PBE+U gives K$_{2}$Fe$_{2}$O$_{3}$F$_{2}$ (#12) a maximum local spin moment of 4.180 μ_B.
DFT (PBEsol) predicts that LaTa$_{3}$O$_{9}$ (#12) has an a-axis lattice constant of 16.64 angstrom, a lattice parameter b of 5.541 angstrom, a unit-cell parameter c of 9.674 angstrom, a mass per unit volume of 7.511 g/cc, a mean nearest-neighbour distance of 2.001 angstrom and an angle between the a and c axes of the conventional cell of 125.1 °.
DFT (PBEsol) predicts that wurtzite SiC (shear strain of +3.38% between the [0001] and [1$\bar{1}$00] directions) has an E$_{strain}$ of 5.529 meV atom⁻¹ and a shearing stress of 5.064 GPa.
PET-OMat-S (machine-learned potential) gives Ta2NbCN2 (P-6m2) a heat of formation of -0.92 eV/atom.
PET-MAD-S 1.6 (machine-learned potential) predicts that Ca$_{2}$Y$_{2}$CP$_{2}$ (#187) has a second-order elastic constant C$_{44}$ of 20.09 GPa.
DFT (PBEsol) gives MoFeSn (P63/mmc) (-3% biaxial strain in the (0001) plane, other dimensions held) a density of states within about 0.2 eV of the Fermi energy of 0.907 states/eV per atom, a maximum local spin moment of 1.804 μ_B, an E$_{strain}$ of 42.04 meV atom⁻¹ and an avg. in-plane stress (+ = tension) of -15.52 GPa.
DFT (PBEsol) predicts that LiSbTe2 (R-3m) has an effective mass of electrons of 0.15 mₑ.
HSE06@PBE gives GeO$_{2}$ (#9) ((001) in-plane biaxial strain of +0.75%) a computed energy band gap of 5.14 eV. Experimentally, unstrained GeO2 (rutile, P42/mnm) has a band gap of 4.68 eV (10 K, optical absorption).
r2SCAN meta-GGA gives PbZnSSe (P4/mmm) a volume of 23.0 A^3/atom.
rVV10 gives CrNbS$_{4}$ (#187) (at 2 GPa) (remark: doubtful) a computed energy band gap of 0.00 eV.
PET-OMat-S (machine-learned potential) gives Cd2Sc2InGaO8 (C2/m) (-3% biaxial strain in the (010) plane) an E$_{strain}$ of 17.68 meV atom⁻¹ and an avg. in-plane stress (+ = tension) of -6.957 GPa.
WC predicts that ScInN2 (P4/nmm) has a directionally averaged hole effective mass (harmonic mean) of 0.494 mₑ.
PET-OMat-S (machine-learned potential) predicts that Mn$_{6}$ZnGeC$_{2}$ (#123) (shear strain of +6.75% between the [100] and [001] directions) has an E$_{strain}$ of 8.681 meV atom⁻¹ and a shearing stress of 3.694 GPa.
DFT (PBEsol) gives zinc-blende TaN a heat of formation of -0.82 eV/atom. As measured, TaN (phase not stated) has a formation enthalpy of -59 kcal/mol, or -1.28 eV/atom (298 K).
SCAN predicts that B1 YN has a volume of 14.6 A^3/atom. As measured, YN (Fm-3m) has a volume of 14.65 Å³/atom (diffraction).
PBE+D3(BJ) predicts that RbP$_{2}$BiSe$_{6}$ (#4) (remark: doubtful) has a directionally averaged hole effective mass (harmonic mean) of 1.932 mₑ.
MACE-MPA-0 (machine-learned potential) predicts that WAs$_{2}$ (#139) has a bulk modulus B$_{0}$ of 141 GPa.
DFT (PBE) predicts that a freestanding sheet of SnZnS$_{2}$ (at the lattice parameters of SnZnSe$_{2}$) has an effective mass of electrons of 0.17 mₑ.
DFT (PBE) gives ZrCrN$_{2}$ (#123) a density of states within about 0.2 eV of the Fermi energy of 0.359 states/eV per atom, an average electron speed at the Fermi level of 5.593 10⁵ m/s, a spin polarisation in the vicinity of the Fermi level of 33.05 % and a maximum local spin moment of 3.094 μ_B.
HSEsol predicts that a freestanding sheet of BiSb$_{3}$Te$_{6}$ (ε$_{biax}$ = +1% in plane) has a computed energy band gap of 0.94 eV.
DFT (PBEsol) predicts that K$_{2}$NaAs (#194) has a volume of 31.8 A^3/atom.
rSCAN predicts that Hf$_{2}$SnO$_{6}$ (#71) (remark: doubtful) has an effective mass of electrons of 0.72 mₑ.
GFN1-xTB (tight binding) predicts that PtNbS2Se2 (P3m1) (remark: doubtful: it relaxed to a cell whose proportions differ from the given one's by over 8%) has a computed energy band gap of 0.00 eV.
rSCAN predicts that Sn$_{3}$Se$_{2}$Te (#164) has a heat of formation of -0.36 eV/atom.